[DFT-LDA] Hf3Si3Ti2 (space group P63/mcm, no. 193) (remark: doubtful: it includes the strain energy of another functional's geometry): formation energy = -0.88 eV/atom
[PET-OMAD-S (machine-learned potential)] chalcopyrite zinc tin antimonide: volume = 30.9 Å³/atom
[SCAN] rock-salt indium monoarsenide (space group Fm-3m, no. 225): volume = 22.7 Å³/atom; vs expt.: InAs (F-43m): volume = 27.79 Å³/atom (diffraction)
[HSE06@PBE] Na2PtO3 (space group Fddd), -3% biaxial strain in the (001) plane: calculated smallest direct gap = 3.325 eV
[PBE+rVV10L] CdSeSiTe2 (space group R3m, no. 160) (remark: doubtful: the k-mesh, or the interpolation on it, may be too coarse): density of states within about 0.2 eV of the Fermi level = 0.456 states/eV per atom
[MACE-MPA-0 (machine-learned potential)] ordered Si0.125Ge0.875 (space group P-43m, no. 215), -2% (110) biaxial strain (remark: without LO-TO splitting): highest zone-center phonon frequency = 365 cm-1
[DFT (PBEsol)] Fe3Ni2 (space group C2/m, no. 12), -0.75% axial strain in the [001] direction: lattice constant a = 11.52 Å, lattice constant b = 3.967 Å, lattice constant c = 2.403 Å, density = 8.720 g/cm³, mean distance to the nearest neighbour = 2.399 Å, shortest distance from Ni to its first shell of neighbours = 2.397 Å
[DFT-LDA] CuK5Se3 (space group P-62m, no. 189), with the lattice vectors of K5NaSe3: calculated band gap = 0.47 eV
[PBE+U] Tl6MnGe2F18 (space group P-3m1): largest spin moment on one atom = 2.970 μB
[DFT (PBE)] SnSi3O8 (space group C2/m): hole mass (harmonic mean over directions) = 1.384 m_e
[r2SCAN meta-GGA] Al3Co (space group P4/mmm, no. 123): density of states within about 0.2 eV of the Fermi level = 0.396 states/eV per atom, mean Fermi velocity = 6.268 10⁵ m/s
[DFT (PBE)] AgAl2CuS4 (space group I-4, no. 82): volume = 20.1 Å³/atom
[DFT (PBEsol)] ordered NbAs0.5P0.5 (space group Cm, no. 8), -1% axial strain in the [001] direction: volume = 16.3 Å³/atom
[DFT (PBEsol)] GeSi11 (space group P3m1, no. 156), with the lattice vectors of SnSi11: bulk modulus = 77 GPa
[PBE0] ZnO (space group P63/mmc): calculated band gap = 3.02 eV; vs expt.: ZnO (P63mc): band gap = 3.37 eV (powder, 10 K, photoluminescence)
[DFT-LDA] dimagnesium silicate (space group P-3m1, no. 164): volume = 10.1 Å³/atom; vs expt.: Mg2SiO4 (Pnma): volume = 10.31 Å³/atom (77 K, diffraction)